{"compound": "triclinic strontium calcium antimonide (SrCaSb4)", "space_group": "P-1", "method": "PET-OMat-S (machine-learned potential)", "average volume per atom [A^3/atom]": 30.9}
{"compound": "Ti3N", "space_group": "P6322", "method": "DFT-LDA", "average volume per atom [A^3/atom]": 13.1}
{"compound": "cubic yttrium gallium nitride (Y3GaN)", "space_group": "Pm-3m", "system": "+1.6% uniaxial strain along [001]", "method": "MACE-MPA-0 (machine-learned potential)", "average volume per atom [A^3/atom]": 21.7}
{"compound": "tetragonal GeHf2O8Zr", "space_group": "I-4", "method": "r²SCAN", "average volume per atom [A^3/atom]": 10.9}
{"compound": "tetragonal intermetallic Pt2AuAl", "space_group": "P4/mmm", "method": "HSE", "average volume per atom [A^3/atom]": 15.2}
{"compound": "In2Si2O7", "space_group": "C2/m", "method": "r²SCAN", "average volume per atom [A^3/atom]": 12.0, "observed": "volume = 11.89 Å³/atom (300 K, diffraction)"}
{"compound": "CrB-type GeY", "system": "-2.4% uniaxial strain along [100]", "method": "PET-OMat-S (machine-learned potential)", "average volume per atom [A^3/atom]": 22.7}
{"compound": "monoclinic GaNaSSe2", "space_group": "Cm", "method": "r²SCAN", "average volume per atom [A^3/atom]": 23.7}